First-principles data

1. NaHgInBr6 (space group P312): r²SCAN electron band mass 0.34 m_e
2. Mg4TaVAs6 (space group Cm): r²SCAN cell volume per atom 26 Å3/atom
3. ordered Si0.5Ge0.5 (space group Imm2), under biaxial strain of -0.8% in the (001) plane: PBEsol cell volume per atom 22 Å3/atom
4. La3ScS6 (space group P3m1): r²SCAN formation energy -2.3 eV atom⁻¹
5. Zr2Co (space group I4/mcm): LAK density of states within about 0.2 eV of the Fermi energy 1.006 states/eV per atom
6. Au2InSi3 (space group P-4m2): MACE-MPA-0 (machine-learned potential) formation energy 0.2 eV atom⁻¹
7. NbRu7 (space group Fmm2): PET-MAD-S 1.6 (machine-learned potential) lowest optical-branch frequency at the BZ center (negative for an imaginary mode) 101.3 1/cm
8. Nb3MoSi2Ge2 (space group Pmm2): SCAN+rVV10 formation energy -0.3 eV atom⁻¹
9. zinc blende BP (space group F-43m), uniaxially strained by -3.6% along [001], zero transverse strain: HSE06 calculated bandgap 1.4 eV; vs expt.: unstrained BP (F-43m): band gap 2.0 eV (300 K)
10. Al2Ge2O7 (space group C2/m): PBEsol incompressibility 170 GPa
11. MgPd3Ag2 (space group P-3m1): EAM (force field) (remark: without LO-TO splitting) ω_max(Γ) 334 1/cm
12. Mg2Zn4SbAs3 (space group Cm): HSE06 (remark: doubtful: it includes the strain energy of another functional's geometry) mixing enthalpy with respect to P-3m1 MgZn2As2 and P-3m1 MgZn2Sb2 18.30 meV per atom
13. MnO (space group P42/mmc): PBEsol (remark: not the ground state) density of states within about 0.2 eV of the Fermi energy 0.580 states/eV per atom, Fermi velocity averaged over the Fermi surface 2.392 10⁵ m/s, DOS spin polarization near EF -32.15 %, max. atomic spin moment ms 2.842 μB; vs expt.: MnO (rocksalt with rhombohedral distortion below the Neel temperature, Fm-3m): ordered moment 4.892 μB (for Mn)
14. In2B3P4As (space group R3m): r²SCAN (remark: without LO-TO splitting) ω_max(Γ) 770 1/cm
15. TaRuFeZn (space group F-43m): PBEsol+SOC density of states within about 0.2 eV of the Fermi energy 0.979 states/eV per atom, max. atomic spin moment ms 0.750 μB, maximum absolute site-resolved orbital moment m_orb 0.048 μB
16. La2InSi (space group Amm2): PBEsol formation energy -0.6 eV atom⁻¹
17. LaPdIrGe2 (space group I-4m2): PBEsol+DMFT largest long-lived d-shell local moment in the paramagnetic state 0.044 μB, highest instantaneous on-site magnetic moment of the d electrons 0.770 μB, quasiparticle mass renormalisation 1.008
18. Co2Si (space group P-62m): BEEF-vdW cell volume per atom 11 Å3/atom; vs expt.: Co2Si (Pnma): volume 10.89 Å³/atom (diffraction)
19. SrCoO6Br (space group P312): PET-OMat-S (machine-learned potential) cell volume per atom 13 Å3/atom
20. MnAlPb (space group I4mm): PBEsol+DMFT largest long-lived d-shell local moment in the paramagnetic state 2.991 μB, highest instantaneous on-site magnetic moment of the d electrons 3.249 μB
21. Sr2PdPtH8 (space group C2/m): optB88-vdW formation energy -0.5 eV atom⁻¹
22. HfSi2C3 (space group P3m1): rev-vdW-DF2 cell volume per atom 12 Å3/atom
23. Cs2GaCl5 (space group I4mm): r²SCAN+D4 formation energy -1.9 eV atom⁻¹
24. Ca2Rh3Zn (space group R-3m): HSE06 elastic modulus C33 193.6 GPa, elastic modulus C44 34.38 GPa, Poisson's ratio (Voigt–Reuss–Hill average) 0.326, longitudinal sound speed in the polycrystalline material 4.876 km s⁻¹, S-wave velocity of the polycrystalline material 2.477 km s⁻¹, Debye characteristic temperature from elastic data 316.9 K